Simulation summary

DFT-PBE gives In2NSe (R-3m) (on the lattice of In2NTe) a density of states within about 0.2 eV of the Fermi level of 0.286 states/eV per atom and a mean Fermi velocity of 8.485 10⁵ m/s.
DFT-r2SCAN gives GaCu (P3m1) a density of states within about 0.2 eV of the Fermi level of 0.310 states/eV per atom.
In experiments on AlGa2N3 (alloy, P63mc), the band gap is 4.09 eV (film, photoluminescence peak). DFT-PBEsol gives AlGa2N3 (Imm2) (+0.5% biaxial strain in the (001) plane) a calculated smallest direct gap of 2.399 eV.
PET-OMat-S (machine-learned potential) gives YCoS3 (Pm-3m) a formation energy of -0.75 eV/atom.
MACE-MPA-0 (machine-learned potential) gives AlInGa2O6 (R3) a shear modulus (Hill average) of 82.63 GPa, a Young's modulus (Hill average) of 215.9 GPa, an elastic constant C11 of 332.0 GPa, an elastic constant C12 of 152.4 GPa, an elastic constant C13 of 108.4 GPa and an elastic constant C33 of 285.4 GPa.
MACE-MPA-0 (machine-learned potential) predicts that Hf4Zr3Mn (Pmm2) (+3.38% shear strain between [001] and [010]) has an energy relative to the unstrained cell of 1.720 meV/atom and a shear stress of 0.737 GPa.
DFT-r2SCAN predicts that clinopyroxene MgGeO3 (+3.6% uniaxial strain along [001], other dimensions held) has an electron effective mass of 0.37 m_e.
DFT-r2SCAN gives MgTiAgTl (F-43m) (remark: without LO-TO splitting) a highest zone-center phonon of 222 cm-1.
SevenNet-l3i5 (machine-learned potential) predicts that NaCu3O2 (R-3m) has a lowest optical phonon at the zone centre (negative if imaginary) of -36.67 cm⁻¹.
Stillinger-Weber (force field) predicts that CdHgS2 (P3m1) (+0.8% biaxial strain in the (10-10) plane) (remark: without LO-TO splitting) has a highest zone-center phonon of 367 cm-1.
DFT-PBEsol gives kesterite Cu2ZnSnO4 a volume of 12.8 Å³/atom.
Experiment gives ZrSe2 (P-3m1) an optical gap of 1.2 eV (nominal composition, actually Se-deficient, optical measurements). DFT-HSE06 gives ZrSe2 (Pa-3) a calculated band gap of 0.29 eV.